DFT results

1. ordered Mg₀.₅Zn₁.₅La [P4/mmm, #123]: HSE06 (remark: doubtful: it includes the strain energy of another functional's geometry) ΔHf -0.22 eV atom⁻¹
2. FeCoPdNi [P2/m]: LDA total magnetic moment per atom 1.34 μ_B/atom; vs observed: Fe0.25Co0.25Ni0.25Pd0.25 (alloy, Fm-3m): saturation moment per atom 1.458 μB (50 K, isothermal magnetization curve)